Cd2SiO4 [R-3, #148]; HSE06; volume 15 Å³ per atom
CuNb3 [P4/nmm, #129]; r²SCAN; volume 17 Å³ per atom
Al5La3O12 garnet; HSE06; volume 12 Å³ per atom
Co3ThB2 [P6/mmm, #191], non-spin-polarized; r²SCAN; volume 11 Å³ per atom
NiAs-type VP; r²SCAN; volume 14 Å³ per atom [lab value: volume 13.62 Å³/atom (diffraction)]
ZrTe4 [P21/m, #11]; r2SCAN+rVV10; volume 33 Å³ per atom
Y2SCl2 [R-3m, #166]; r2SCAN+D4; volume 24 Å³ per atom
TlDy2 [Pmmn, #59]; r²SCAN; volume 28 Å³ per atom [lab value: TlDy2 (P63/mmc): volume 26.98 Å³/atom (diffraction)]
K2La2Ti3O10 [I4/mmm]; r²SCAN; volume 13 Å³ per atom
Cd2GeO4 [R-3, #148]; HSE06; volume 16 Å³ per atom [lab value: Cd2GeO4 (Pnma): volume 13.54 Å³/atom (diffraction)]
Ba3BP3O12 [Ibca, #73]; PBE0; volume 15 Å³ per atom [lab value: volume 14.84 Å³/atom (diffraction)]
Cu8Ge [I4/mmm, #139]; r²SCAN; volume 12 Å³ per atom
Sr2Ge3O8 [C2/m]; r²SCAN; volume 13 Å³ per atom
Ni3La2 [Cmce, #64]; r²SCAN; volume 19 Å³ per atom [lab value: volume 19.68 Å³/atom (diffraction)]
Gd4Te7 [P-4m2]; r²SCAN; volume 31 Å³ per atom
Ti3Tl [I4/mmm]; r²SCAN; volume 18 Å³ per atom
Lu2C [R-3m, #166]; r²SCAN; volume 21 Å³ per atom
MgIn2O4 [Imma]; r²SCAN; volume 13 Å³ per atom
HfSe2 [P-3m1]; HSE06+D3; volume 24 Å³ per atom
SmNaS2 [R-3m, #166]; HSEsol; volume 23 Å³ per atom
Sc3N2S [P-3m1, #164]; r2SCAN+rVV10; volume 13 Å³ per atom
FeTe6O13 [R-3, #148]; r2SCAN+U; volume 15 Å³ per atom
Ti3Fe7O15 [P-1, #2]; r2SCAN+U; volume 10 Å³ per atom
Fe3VSi2 [P-3m1, #164]; r²SCAN; volume 11 Å³ per atom